{"compound": "Na2CuCrF6", "space_group": "Pnnm", "method": "PBE+U", "magnetic moment per atom [μ_B/atom]": 0.30}
{"compound": "FeGa2Te4", "space_group": "P-42m", "method": "GGA-PBEsol", "remark": "not the ground state", "D(E) averaged from about 0.2 eV below to about 0.2 eV above EF [states/eV per atom]": 0.476, "spin polarization around the Fermi energy [%]": -58.68, "highest spin magnetic moment among all atomic sites [μB]": 3.016}
{"compound": "ordered Mo0.5W0.5", "space_group": "Cmmm", "method": "SevenNet-l3i5 (machine-learned potential)", "lowest zone-center optical phonon frequency (negative if imaginary) [cm^-1]": 125.7}
{"compound": "ordered Hf0.5Zr0.5O2", "space_group": "P-4m2", "system": "(001) plane strained biaxially by +1.6%, remaining dimensions unchanged", "method": "GGA-PBE", "electron effective mass m* [mₑ]": 0.86}
{"compound": "WReO6", "space_group": "Pmma", "method": "GGA-PBEsol", "remark": "doubtful", "enthalpy of formation [eV/atom]": -1.96}
{"compound": "scacchite (MnCl2)", "method": "LDA (VWN)", "remark": "not the ground state", "computed band gap [eV]": 1.21}
{"compound": "ordered Ga0.8Al0.2N", "space_group": "I-4", "method": "GGA-PBEsol", "enthalpy of formation [eV/atom]": -0.80}
{"compound": "AuSn4", "space_group": "Ccce", "system": "under uniaxial strain of +2.4% in the [001] direction", "method": "PET-OMAD-S (machine-learned potential)", "volume per atom [Å3/atom]": 25.0, "experiment": "unstrained AuSn4 (Aea2): volume = 24.84 Å³/atom (diffraction)"}
{"compound": "Ga4TeSe3", "space_group": "P3m1", "system": "-2.4% uniaxial strain along [11-20]", "method": "vdW-DF-cx", "hole conductivity effective mass (directional harmonic mean) [mₑ]": 0.249, "strain energy [meV per atom]": 3.856, "uniaxial tensile stress (negative in compression) [GPa]": -2.030}
{"compound": "TaRuIrCo", "space_group": "Pmmm", "system": "(100) biaxial strain, ε = -1.5%", "method": "revTPSS", "D(E) averaged from about 0.2 eV below to about 0.2 eV above EF [states/eV per atom]": 0.756, "⟨vF⟩ [10⁵ m/s]": 4.245}
{"compound": "GeO2", "space_group": "P4_2/mnm", "system": "in the unit cell of TiO2", "method": "GGA-PBEsol", "mean nearest-neighbour distance [angstrom]": 1.919, "average Ge-site bond length (6 nearest neighbors) [angstrom]": 1.952}
{"compound": "GeHf2O6", "space_group": "C222", "method": "GGA-PBE", "remark": "without LO-TO splitting", "highest phonon wavenumber at q = 0 (without LO–TO splitting) [cm^-1]": 953}
{"compound": "CdSe", "space_group": "Fm-3m", "system": "under uniaxial strain of +2.4% in the [111] direction", "method": "GGA-PBEsol", "lowest zone-center optical phonon frequency (negative if imaginary) [cm^-1]": 99.03}
{"compound": "MgSn3Cd2O6", "space_group": "P4mm", "system": "at p = 4.5 GPa", "method": "r²SCAN", "remark": "doubtful: the gap is so narrow that the bands may be inverted", "electron effective mass m* [mₑ]": 1.28}
{"compound": "Al4TeSeS2", "space_group": "Fmm2", "method": "DFT-LDA", "D(E) averaged from about 0.2 eV below to about 0.2 eV above EF [states/eV per atom]": 0.098}
{"compound": "ordered Hf0.5Ti0.5WO4", "space_group": "Cmm2", "system": "(001) biaxial strain, ε = +1.5%", "method": "revPBE", "volume per atom [Å3/atom]": 12.0}
{"compound": "NiPd", "space_group": "P-3m1", "method": "GGA-PBEsol", "longitudinal wave speed cL in a polycrystal [km/s]": 5.146, "vt (polycrystal) [km/s]": 2.347, "Debye temperature derived from elastic moduli [K]": 337.2}
{"compound": "ordered Cd0.5Hg0.5S", "space_group": "P3m1", "method": "HSE06@PBE", "computed direct gap Eg,dir [eV]": 1.109}
{"compound": "Nb4VC2N3", "space_group": "P-6m2", "method": "DFT-LDA", "D(E) averaged from about 0.2 eV below to about 0.2 eV above EF [states/eV per atom]": 0.491}
{"compound": "TaP", "space_group": "P63/mmc", "method": "GGA-PBE", "a [angstrom]": 3.296, "length of lattice vector c [angstrom]": 6.733, "ρ [g/cm^3]": 11.11, "mean nearest-neighbour distance [angstrom]": 2.541, "minimum first-shell coordination distance d_min of P [angstrom]": 2.541, "maximum first-shell bond length around phosphorus [angstrom]": 2.541, "experiment": "TaP (I41md): density = 11.1 g/cm³"}
{"compound": "RuBNP", "space_group": "P-6m2", "method": "rev-vdW-DF2", "ρ [g/cm^3]": 4.564, "mean nearest-neighbour distance [angstrom]": 1.864, "a [angstrom]": 3.228, "length of lattice vector c [angstrom]": 6.325, "average Ru-site bond length (3 nearest neighbors) [angstrom]": 1.864}
{"compound": "Ca5Ge3H", "space_group": "I4/mcm", "system": "+2.25% [100]/[001] shear strain", "method": "GGA-PBE", "mean nearest-neighbour distance [angstrom]": 2.571, "minimum first-shell coordination distance d_min of Ge [angstrom]": 2.580, "maximum first-shell bond length around germanium [angstrom]": 3.900}
{"compound": "LiMg7", "space_group": "P-6m2", "system": "-0.5% biaxial strain in the (0001) plane", "method": "GGA-PBEsol", "volume per atom [Å3/atom]": 21.9}
{"compound": "Ruddlesden–Popper Ca3Mn2O7", "space_group": "Cmc2_1", "system": "under uniaxial strain of +3% in the [001] direction", "method": "DFT-LDA", "highest spin magnetic moment among all atomic sites [μB]": 2.825}